| Formula | Space group | Case | experiment | Theory | Theoretical smallest direct gap [eV] |
|---|---|---|---|---|---|
| ordered Hf₀.₅Ti₀.₅O₂ | Pmmm | uniaxially strained by +1.5% along [010], zero transverse strain | - | PBE0 | 4.169 |
| Mg₃CdZn₂O₆ | P3m1 | P = 5 GPa | - | HSE06@PBE | 3.404 |
| TlAu₃O₂ | P3̄m1 | - | - | GW (G₀W₀@LDA) | 1.864 |
| rock-salt ZnO | Fm3̄m | -1% strain applied along the [110] axis | unstrained ZnO (P63mc): band gap 3.25 eV (direct) | GW (G₀W₀@PBE) | 3.432 |
| cubic Ag₂O | Pn3̄m | - | band gap 1.2 eV (300 K) | r2SCAN meta-GGA | 0.239 |
| Pb₃HfZrTiO₉ | P3m1 | biaxially strained by -1% in the (0001) plane | - | PBE0 | 4.968 |
| TiSi₂O₆ | C222 | - | - | rSCAN | 4.672 |
| Na₂La₂Si₃O₁₀ | I4/mmm | biaxially strained by -0.8% in the (001) plane | - | B3LYP | 5.699 |
| akimotoite (MgSiO3) | R-3 | - | MgSiO3 (enstatite, Pbca): band gap 8.8 eV (300 K, normal-incidence specular reflectance) | DFT-LDA | 5.857 |
| ordered Hf₀.₂₅Ti₀.₇₅O₂ | Cmmm | - | - | HSE06 hybrid DFT | 3.684 |
| ordered Mg₀.₅Zn₀.₅O | P3̄m1 | -2.4% strain applied along the [112̄0] axis | Mg0.5Zn0.5O (alloy, P63mc): band gap 4.5 eV (film) | HSE06@PBE | 3.759 |
| ordered Rb₀.₅Li₀.₅TaO₃ | Amm2 | biaxially strained by -1% in the (001) plane | - | DFT (PBE) | 3.000 |
| PbCdSSe | R3m | biaxially strained by +1.5% in the (0001) plane | - | PBE0 | 2.284 |
| tetragonal MgF₂ | - | biaxially strained by -2.4% in the (001) plane | unstrained MgF2 (P42/mnm): band gap 12.4 eV (reflectance) | PBE+D3 | 6.820 |
| vacancy-ordered double perovskite Cs₂TeCl₆ | Fm3̄m | - | - | r2SCAN meta-GGA | 3.074 |
| 1T-SnS₂ | - | biaxially strained by -1% in the (0001) plane | unstrained SnS2 (CdI2 type (C6), P-3m1): smallest direct gap 2.88 eV (direct transition, optical absorption) | PBE+D3(BJ) | 1.834 |
| Ga₅AlN₆ | P31m | biaxially strained by -0.75% in the (0001) plane | - | DFT (PBE) | 2.123 |
| trigonal Te | P3221 | +0.8% biaxial strain in the (0001) plane | unstrained Te (P3121): band gap 0.34 eV (crystalline Te) | r2SCAN+D3(BJ) | 0.403 |
| Sb₂Te₃ | - | two-dimensional crystal, isotropic in-plane strain of +0.5% | - | HSE06@PBE | 1.222 |
| W2Mo2Se3Te5 | P3m1 | -2% uniaxial strain along [0001] | - | rev-vdW-DF2 | 0.420 |
| TaNbO5 | Pmc21 | +1.5% uniaxial strain along [010] | - | HSE06@PBE | 4.543 |
| TiSiC₂ | P3m1 | - | - | DFT (PBE) | 0.845 |
| Li₂TiO₃ | C2/c | biaxially strained by -1.6% in the (001) plane | - | optB88-vdW | 2.473 |
| rhombohedral BaTiO₃ | R3m | uniaxially strained by -1.5% along [0001], zero transverse strain | unstrained BaTiO3 (tetragonal, P4mm): smallest direct gap 3.13 eV (single crystal, 298 K, from k^2 extrapolation, optical absorption edge) | DFT-LDA | 2.825 |